triclinic ordered Se3Br1.5Cl0.5 [P1, no. 1] / HSE / calculated minimum direct energy gap: 2.29 eV
rhombohedral Cs2PbTa2O7 (cesium lead tantalum oxide) [R-3m, no. 166] / HSE / calculated minimum direct energy gap: 5.12 eV
LiNbF6 [R-3] / HSE / calculated minimum direct energy gap: 7.65 eV
La3Co2Sb3O14 [R-3m] / r2SCAN+U / calculated minimum direct energy gap: 2.43 eV
TlAu2SeBr [P21/m] / HSE / calculated minimum direct energy gap: 1.70 eV
monoclinic PbFeF7 (lead iron fluoride) [P2_1, no. 4] / r2SCAN+U / calculated minimum direct energy gap: 2.54 eV
triclinic I2O12Sr5 [P1, no. 1] / GGA-PBE / calculated minimum direct energy gap: 2.52 eV
rhombohedral NaScS2 (sodium scandium sulfide) [R-3m, no. 166] / HSE / calculated minimum direct energy gap: 3.67 eV
Tl4TiTe4 [P21/c] / HSE / calculated minimum direct energy gap: 2.06 eV / calculated band gap including spin-orbit coupling: 1.71 eV
CoSbSe [Pmn21] / HSE / calculated minimum direct energy gap: 0.73 eV
trigonal Na3LaSb2 (sodium lanthanum antimonide) [P-3m1, no. 164] / HSE / calculated minimum direct energy gap: 1.62 eV
cubic manganese hexafluorozirconate / r2SCAN+U / calculated minimum direct energy gap: 4.75 eV
ZrIrBi [F-43m] / HSE / calculated minimum direct energy gap: 0.98 eV
YCu2BS4 [I-42m] / HSE / calculated minimum direct energy gap: 0.87 eV / density: 4.48 g/cc / energy relative to the most stable decomposition products: 54 meV atom⁻¹
Hf2TeO6 [Aea2] / HSE / calculated minimum direct energy gap: 4.62 eV
Li3Sb [Fm-3m] / HSEsol / calculated minimum direct energy gap: 3.22 eV / density: 3.48 g/cc / energy relative to the most stable decomposition products: -85 meV atom⁻¹ [measured: density = 3.29 g/cm³ (β); Li3Sb (Fm-3m): smallest direct gap = 3.1 eV (film, optical)]
cubic Cs2NaTlF6 (cesium sodium thallium fluoride) [Fm-3m, no. 225] / HSE / calculated minimum direct energy gap: 5.70 eV
cubic sodium hexafluorotantalate [Fm-3m, no. 225] / r2SCAN0 / calculated minimum direct energy gap: 10.05 eV / density: 3.66 g/cc / energy relative to the most stable decomposition products: -72 meV atom⁻¹
orthorhombic dihydroxyaluminum sodium carbonate [Imma, no. 74] / HSE / calculated minimum direct energy gap: 7.38 eV
cubic Cs2TlLaI6 (cesium thallium lanthanum iodide) [Fm-3m, no. 225] / HSEsol / calculated minimum direct energy gap: 3.62 eV / calculated band gap including spin-orbit coupling: 3.33 eV / density: 4.30 g/cc / energy relative to the most stable decomposition products: 56 meV atom⁻¹
tetragonal LiNa2PS4 [P-42m, no. 111] / HSE / calculated minimum direct energy gap: 4.48 eV / density: 1.27 g/cc / energy relative to the most stable decomposition products: 4 meV atom⁻¹
AgI [Fm-3m] / HSE / calculated minimum direct energy gap: 3.55 eV [measured: AgI (P63mc): band gap = 2.8 eV]
RbScTa2O7 [I-4m2] / HSE / calculated minimum direct energy gap: 4.29 eV
orthorhombic C2LiN3 [Cmc2_1, no. 36] / HSE / calculated minimum direct energy gap: 6.34 eV
monoclinic KSbSe2 [C2/c, no. 15] / HSEsol / calculated minimum direct energy gap: 1.82 eV / calculated band gap including spin-orbit coupling: 1.67 eV / density: 4.15 g/cc / energy relative to the most stable decomposition products: -21 meV atom⁻¹
trigonal KPt2AlO6 (potassium platinum aluminum oxide) [P-31m, no. 162] / r2SCAN+rVV10 / calculated minimum direct energy gap: 2.91 eV
TiAuIn [F-43m] / HSE / calculated minimum direct energy gap: 1.16 eV
α-tellurium dioxide / HSE / calculated minimum direct energy gap: 4.22 eV [measured: smallest direct gap = 3.79 eV (alpha-TeO2 (paratellurite), powder, diffuse reflectance spectroscopy)]
trigonal rubidium scandium double tungstate [P-3m1, no. 164] / HSE / calculated minimum direct energy gap: 5.82 eV
monoclinic Li13Cr5O18 (lithium chromium oxide) [C2/c, no. 15] / r2SCAN+U+rVV10 / calculated minimum direct energy gap: 0.57 eV
trigonal Bi2HgO6 (bismuth mercury oxide) [P-31m, no. 162] / HSE / calculated minimum direct energy gap: 1.07 eV / density: 9.10 g/cc / energy relative to the most stable decomposition products: 149 meV atom⁻¹
tetragonal Na2TlInS4 (sodium thallium indium sulfide) [I-4, no. 82] / r²SCAN / calculated minimum direct energy gap: 1.88 eV